Q: What does r2SCAN shifted to the HSE06 gap + SOC give for Li$_3$BiBr$_6$ (C2)?
A: The photon energy at which the direct absorption coefficient reaches 1 μm⁻¹ is 3.22 eV, the calculated excess of the optical onset over the energy gap is 0.10 eV, the photon energy at which the direct absorption coefficient reaches 10 μm⁻¹ is 3.26 eV, the direct-transition absorption coefficient α(589 nm) is 0.00 per μm and the limiting efficiency of a 0.5-micrometre-thick solar cell based on the direct absorption spectrum is 2.6 %.

Task: estimate the r2SCAN+U result for Ba$_2$YV$_3$O$_8$ (Pmmm).
Answer: net spin moment 0.00 μB per atom

Q: What does r2SCAN+rVV10 give for SrInBr2Cl (P21/m)?
A: The formation energy per atom is -1.86 eV per atom.

Q: What does r²SCAN give for Rb$_3$PbZn$_2$F$_9$ (P$\bar{3}$m1)?
A: The mean Bader basin volume V$_{Bader}$ of Rb is 24.3 Å^3, the mean Bader basin volume V$_{Bader}$ of Pb is 20.1 Å^3, the mean Bader basin volume V$_{Bader}$ of Zn is 8.6 Å^3 and the mean Bader basin volume V$_{Bader}$ of F is 14.7 Å^3.

Q: What does r²SCAN give for CeMgGa (P$\bar{6}$2m)?
A: The average volume per atom is 24.8 Å³/atom.
In experiments on it, the volume is 24.79 Å³/atom (diffraction).

Task: estimate the r2SCAN+rVV10 result for C8H2Ag5N5O9 (P-1).
Answer: electron occupation of the 2p subshell per nitrogen atom 2.3, centroid of the occupied N 2p PDOS (E$_{VBM}$ = 0) -6.88 eV, electron occupation of the 1s subshell per hydrogen atom 0.6 and centroid of the occupied H 1s PDOS (E$_{VBM}$ = 0) -6.41 eV

Task: estimate the r²SCAN result for YMg$_2$In$_3$ (Cmmm).
Answer: K$_0$ 55 GPa

Q: What does r²SCAN give for ScIn$_2$ (Cmmm)?
A: The elastic constant C$_{44}$ is 47.6 GPa, the elastic constant C$_{55}$ is 45.0 GPa and the elastic constant C$_{66}$ is 40.6 GPa.

Task: estimate the r2SCAN+U result for alluaudite Na$_2$MnFe$_2$(PO$_4$)$_3$.
Answer: mean Bader basin volume V$_{Bader}$ of Na 8.6 Å^3, mean Bader basin volume V$_{Bader}$ of Mn 10.4 Å^3, mean Bader basin volume V$_{Bader}$ of Fe 8.4 Å^3, mean Bader basin volume V$_{Bader}$ of P 2.7 Å^3 and mean Bader basin volume V$_{Bader}$ of O 14.1 Å^3

Q: What does r²SCAN give for Sc3RuPt2Ge3 (Amm2)?
A: The shear modulus G is 75.7 GPa, the elastic modulus is 196 GPa, the Poisson's ratio ν is 0.29, the ρ is 9.30 g/cc, the bulk modulus is 157 GPa and the universal anisotropy index A^U is 0.09.

Q: What does r²SCAN give for Y$_2$PdPt (P4/mmm)?
A: The DOS at the Fermi level is 0.54 per eV per atom.

Task: estimate the r²SCAN result for NiPdSn$_4$ (P4/mmm).
Answer: total DOS at the Fermi energy calculated with SOC 0.37 per eV per atom